{"formula": "Ti₃Cu₄Ge₂", "sg": "P6̄2m", "xc": "LDA", "formation energy [eV per atom]": -0.40}
{"formula": "Pt₄Se₃S", "sg": "I4̄2m", "xc": "SG4", "formation energy [eV per atom]": -0.25}
{"formula": "CaSnS₂", "sg": "P4/mmm", "xc": "LDA", "formation energy [eV per atom]": -1.55}
{"formula": "FeNiAl₂", "sg": "P4/mmm", "xc": "mBEEF", "formation energy [eV per atom]": -0.60, "observed": "AlFe0.5Ni0.5 (alloy, Pm-3m): formation enthalpy = -89 kJ/mol, or -0.4612 eV/atom (high-temperature direct synthesis calorimetry)"}